Formula, Space group, Case, Method, Remark, Result, experiment
zirconium disilicide (ZrSi₂), "Cmcm, orthorhombic", -, DFT (PBEsol), -, a 3.675 Å; length of lattice vector b 14.57 Å; c 3.661 Å; density 4.995 g cm⁻³; mean nearest-neighbor separation 2.568 Å; shortest interatomic contact 2.411 Å, "a = 3.697, b = 14.74, c = 3.666 Å (powder, Debye-Scherrer X-ray diffraction, on the paper's own axes), density = 4.88 g/cm³ (orthorhombic, theoretical density)"
AlYO₃(11-20), "P3m1, trigonal", slab thickness = 5.0 Å, DFT (PBEsol), -, electron affinity χ 2.62 eV, -
GdCo₅, "P6/mmm, hexagonal", "lanthanum-on-gadolinium substitution, substituted fraction x = 1/6", PET-OMat-S (machine-learned potential), not the ground state, energy of substitution 0.37 eV, -
RuCoNi(11-20), "P3m1, trigonal", slab thickness = 5.1 Å, vdW-DF-cx, -, density of states N(E) averaged over approximately EF ± 0.2 eV 1.724 states/eV per atom; spin polarisation of the electronic states near the Fermi level -18.06 %; maximum site-projected spin moment 1.673 μ_B, -
NiCu3, Pmmm, "(110) surface, 8.3 Å film", DFT (PBE), doubtful, density of states N(E) averaged over approximately EF ± 0.2 eV 0.615 states/eV per atom, -
xenotime yttrium phosphate(110), "I4₁/amd, tetragonal", slab thickness = 4.9 Å, r2SCAN meta-GGA, -, ionisation energy 7.64 eV, -
Ge₄Si, "Imm2, orthorhombic", -, GFN1-xTB (tight binding), -, cell volume per atom 23.9 Å³/atom, -
ε-FeSi, P213, "(001) surface, 8.8 Å film", DFT (PBEsol), doubtful, E_vac − EF 4.65 eV, -
MoSSe, "P6₃mc, hexagonal", "2D form, 1-layer-thick film", r2SCAN meta-GGA, -, CBM effective mass 0.54 m0, -
4H-silicon carbide(10-10), -, H-terminated 5.4 Å slab, HSEsol, -, ionisation energy 5.71 eV, -
FeCo, Cmmm, "(010) surface, 12.1 Å film", DFT (PBE), -, specific surface energy 2.27 J/m2, -
GaAl₄Sb₅, "Imm2, orthorhombic", -, DFT (PBEsol), -, calculated energy band gap 0.94 eV, "Al0.8Ga0.2Sb (alloy, F-43m): band gap = 1.49 eV (300 K, cast ingot, p-type 8.6e17 to 2.8e18 cm-3, optical)"